Simulation summary

Q: What does rev-vdW-DF2 give for Al3 Ni2 Pt1(100) (space group Cmmm) (4.1-Å-thick slab) (remark: doubtful: it includes the strain energy of another functional's geometry)?
A: The γ_surf is 1.66 J/m^2.

Task: estimate the GGA-PBEsol result for Ag1 Cu6 K1 O4 (space group R-3m) (remark: doubtful).
Answer: heat of formation -0.45 eV per atom

Task: estimate the GGA-PBEsol result for Sc3BiO4Se2 (space group Amm2) (remark: doubtful: the cell and its end members may not have kept one structure).
Answer: Bi2O2Se–Sc2O2Se mixing energy (I4/mmm endmembers as reference) 33.62 meV per atom

Q: What does GGA-PBE give for C1 N1 Zr3 (space group R-3)?
A: The density of states within about 0.4 eV of the Fermi energy is 0.607 states/eV per atom.

Q: What does GGA-PBE give for C3 Si8 Sn1 (space group Cm)?
A: The heat of formation is 0.21 eV per atom.

Q: What does GGA-PBEsol give for K2 Nb1 O6 Ta1 (space group R3m)?
A: The heat of formation is -2.67 eV per atom.

Q: What does DFT-LDA give for Ga substituting for Zn (site 5 of 6) in Zn3SeTe2 (space group P3m1) (5.56% Ga) (remark: doubtful)?
A: The total spin moment ms of the cell is 0.370 μB and the maximum spin magnetic moment on a single atom is 0.101 μB.

Q: What does rev-vdW-DF2 give for a 2D form of graphite (C) (space group P6_3/mmc) (2 ML) (remark: doubtful)?
A: The WF is 4.45 eV.
When C (graphene, P63/mmc) is measured, the work function is 4.6 eV (monolayer).

Task: estimate the RPBE result for HfWO4 (space group Cmmm).
Answer: density of states within about 0.2 eV of the Fermi energy 0.794 states/eV per atom

Task: estimate the GGA-PBE result for the (001) surface of iridarsenite (IrAs2) (space group P21/c) (5.7 Å film).
Answer: electron affinity (EA) 4.76 eV

Task: estimate the GGA-PBEsol result for Ba2 O6 Ti1 Zr1 (space group Fm-3m).
Answer: a 8.166 Å, density 6.217 g/cm3, mean distance to the closest neighbouring atom 2.175 Å and mean nearest-neighbour (NN) distance of barium for a coordination number of 12 2.888 Å

Q: What does r²SCAN give for a (10-10)-oriented slab of C1 Ta2 (thickness ~8 Å, V replacing the outermost Ta atoms) (remark: doubtful)?
A: The WF is 3.44 eV.

Task: estimate the GGA-PBEsol result for hcp Cd (space group P6_3/mmc).
Answer: density of states within about 0.4 eV of the Fermi energy 0.263 states/eV per atom, polarization-averaged intraband plasma energy 7.956 eV, intraband plasma energy for polarisation parallel to the basal plane 7.573 eV, ωp ∥ c 8.673 eV, orientation-averaged ρλ product 12.06 10⁻¹⁶ Ω m² and (ρλ)_ab 12.80 10⁻¹⁶ Ω m²

Q: What does WC give for K2 Se3(110) (space group Cmc2_1) (17.9-Å-thick slab) (remark: doubtful: it includes the strain energy of another functional's geometry)?
A: The γ_surf is 0.21 J/m^2.

Q: What does HSE give for a 2D form of Pt3 Se5 Te1?
A: The calculated band gap is 1.83 eV.

Q: What does GGA-PBE give for Li2 O3 Ti1 (space group Immm)?
A: The calculated maximum bandgap in the neighbourhood of the Fermi energy is 2.184 eV and the calculated ε(lowest unoccupied) − ε(highest occupied) is 2.184 eV.

Task: estimate the GGA-PBE result for the (010) surface of Sc4InN5 (space group Immm) (6.8 Å film).
Answer: γ_surf 1.05 J/m^2

Q: What does GGA-PBEsol give for Al2 C4 Mo3 Ta3 (space group P3m1)?
A: The a is 3.052 Å and the c lattice constant is 18.73 Å.

Q: What does revPBE give for TlPbBr3 (space group Pnma)?
A: The conduction-band effective mass is 0.42 m_0.

Q: What does r²SCAN give for a substitutional Cu impurity at the Ni site in Co1 Ni1 Pt2 Si4 (space group Pm) (1/4 substitution)?
A: The a is 5.345 Å, the unit-cell edge length b is 3.422 Å, the c lattice constant is 5.858 Å, the mean dopant–neighbour distance over the 10 closest atoms is 2.556 Å and the relative change in volume per atom is 0.651 %.

Task: estimate the MACE-MPA-0 (machine-learned potential) result for moganite (SiO2) (space group C2/c).
Answer: cell volume per atom 13.8 Å³/atom
In the lab, it shows a volume of 12.67 Å³/atom (298 K, diffraction).

Q: What does GGA-PBE give for Fe2 Ni3(001) (space group Immm) (12.6-Å-thick slab)?
A: The net magnetic moment μ is 1.48 μB per atom.

Task: estimate the LAK result for hexagonal GaP.
Answer: calculated maximum bandgap in the neighbourhood of the Fermi energy 2.156 eV and calculated ε(lowest unoccupied) − ε(highest occupied) 2.156 eV
Experiment gives GaP (wurtzite, P63mc) a band gap of 2.13 eV (nanostructure, 4 K).

Task: estimate the GGA-PBE result for La1 O8 Si2 Ta1 (space group I-4m2) (remark: doubtful: it includes the strain energy of another functional's geometry).
Answer: heat of formation -2.76 eV per atom

Task: estimate the HSE06@PBE result for a sheet of SnBiSbTe4 (space group C2/m) (2 layers).
Answer: VBM depth below vacuum 4.91 eV

Q: What does GGA-PBE give for B-Nb2O5 (space group C2/c)?
A: The a is 12.88 Å, the unit-cell edge length b is 4.945 Å and the c lattice constant is 5.641 Å.
Experiment gives it a = 12.73 Å (crystal structure determination, on the paper's own axes).

Q: What does PBE+D3 give for C4 Si3 Sn1 (space group P3m1)?
A: The calculated minimum direct band gap is 2.565 eV.

Task: estimate the rev-vdW-DF2 result for a 2D form of I6 Mn1 Ti1 (space group R3) (layer number N = 1).
Answer: maximum spin magnetic moment on a single atom 4.201 μB

Q: What does r²SCAN+D4 give for Bi2 Te3 (space group R-3m)?
A: The calculated minimum direct band gap is 0.453 eV.
In experiments on it, the smallest direct gap is 0.18 eV.

Task: estimate the PBE+D4 result for a neutral Zn-site vacancy (site 3 of 3) in Mg1 O4 Zn3 (space group P3m1) (32 atoms/cell) (remark: doubtful: the moment doesn't fit the electron count, so bands are partly filled on this k-mesh).
Answer: total spin moment ms of the cell 1.74 μB and maximum spin magnetic moment on a single atom 0.320 μB

Q: What does GLLB-SC give for a 2D form of CdI2-type HfS2 (5 ML)?
A: The calculated band gap is 2.01 eV.
In the lab, bulk HfS2 (1T, CdI2-type, P-3m1) shows a band gap of 1.99 eV (300 K, optical absorption).

Task: estimate the GGA-PBEsol result for ZrWTi2C4 (space group R-3m).
Answer: density of states within about 0.2 eV of the Fermi energy 0.279 states/eV per atom